DFT results

Experimentally, PbTe (Fm-3m) has an ionisation energy of 5 eV (photoemission threshold). At the DFT (PBEsol) level, the (001) facet of altaite (lead monotelluride) (6.4 Å thick) shows a valence band maximum below the vacuum level of 4.48 eV.

As measured, the (110) surface of GaP (F-43m) has an ionisation energy of 6.01 eV ((110) face). According to PBE+D3, the (110) facet of GaP (gallium monophosphide) (21.1 Å thick) has a valence band maximum below the vacuum level of 5.33 eV.